Simulation summary

1. gamma-FeO(OH) (Cmc21): r2SCAN+U calculated band gap Eg 2.32 eV
2. BeB2C2 (Pmmn), compare: elements: LDA calculated Kohn–Sham gap in the local-density approximation (LDA) 0.05 eV
3. rhombohedral LiMn3CrO8 (lithium manganese chromium oxide) (R3m, #160): r2SCAN ΔEf -2.14 eV atom⁻¹
4. tetragonal KCoO2 (potassium cobalt oxide) (P4/nmm, #129): r2SCAN+rVV10 maximum local magnetic moment 2.58 μ_B, μ_0M_s 0.00 T
5. rhombohedral dirhodium trioxide (R-3c, #167), start: r²SCAN: G0W0@r2SCAN minimum direct band gap Eg (G0W0 on r2SCAN) 1.80 eV, r2SCAN-based G0W0 direct–fundamental gap difference 0.17 eV [observed: Rh2O3 (III, Pbca): band gap 1.2 eV]
6. monoclinic KNaPdC2 (potassium sodium palladium carbide) (P2_1/m, #11): r2SCAN shear modulus 18 GPa, modulus of elasticity 48 GPa
7. trigonal PbHg2Cl6 (lead mercury chloride) (P-31m, #162): r2SCAN+rVV10 ρ_calc 5.49 g/cm^3, formation energy ΔEcp relative to the most competing phases 50 meV per atom, cohesive energy 2.39 eV atom⁻¹
8. monoclinic bismuth vanadium tetraoxide (P2_1/m, #11), treated as non-magnetic: PBE average volume per atom 14.0 Å3/atom [observed: BiVO4 (Pbcn): volume 13.44 Å³/atom (diffraction)]